Formula  Symmetry  Case  Theory  Remark  Result  measured
AlBN2  R3m  -  DFT (PBE)  -  lattice parameter a 2.861 Å; lattice parameter c 28.09 Å  -
Sn3ZnO4  Pmm2  Cl substituting for O (next to 2 Zn), 1 in 16  DFT (PBEsol)  doubtful  cell spin magnetic moment 0.110 μB; largest atomic spin magnetic moment 0.016 μB  -
Sc2TiRu3  P-3m1  -  DFT (PBEsol)  -  heat of formation -0.57 eV/atom  -
CoGa2(001) surface  P4/mmm  22.8 Å film  vdW-DF-cx  doubtful: it includes the strain energy of another functional's geometry  E_surf 1.40 J/m2  -
MoVS4  P-6m2  neutral V-on-Mo antisite, 24-atom cell, from the pure elements  DFT (PBE)  doubtful: it includes the strain energy of another functional's geometry  energy of formation 0.11 eV  -
LuSc3Au4Sn4  P-43m  -  DFT (PBE)  -  B_0 88 GPa  -
monoclinic ZrO2  P21/c  (001) surface, 10.4 Å film  HSE06@PBE  -  calculated energy gap 5.50 eV  bulk ZrO2 (P21/c): band gap 5.5 eV
TiTaAlC  P-3m1  Si substituting for Al, 1 in 8  DFT (PBEsol)  -  lattice parameter a 3.055 Å; lattice parameter c 13.63 Å; average distance from the dopant site to its 12 nearest neighbors 2.925 Å; relative variation of the volume per atom -0.846 %  -
PtNiAl2(100) surface  P2_1  4.7 Å film  DFT (PBEsol)  -  mean NN distance 2.429 Å; slab thickness d between the centres of the outermost atoms 3.015 Å; closest atom–atom distance 2.419 Å  -
YAgAu3In  R3m  -  DFT-LDA  -  heat of formation -0.46 eV/atom  -
Si2N2O  Cmc21  (110) surface, 18.8 Å film  r2SCAN meta-GGA  -  ionisation energy 6.92 eV  -
V6SnSi  Pm-3  -  DFT (PBEsol)  -  volume per atom 13.7 Å³ per atom  -
Sr2NF  R-3m  -  PBE0@PBE  -  calculated energy gap 3.22 eV  -
MoRu(11-20) surface  P-6m2  5.5 Å film  DFT (PBE)  -  mean density of states in a window of roughly ±0.2 eV centred on E_F 1.141 states/eV per atom  -
Zr3Si5C8  P-4  Sb_Si center (site 4 of 4), 1 in 10  DFT-LDA  -  ΔE_sub 2.28 eV  -
Pt2GeSi(100) surface  Pmn2_1  7.3 Å film  DFT (PBEsol)  -  mean density of states in a window of roughly ±0.2 eV centred on E_F 0.438 states/eV per atom  -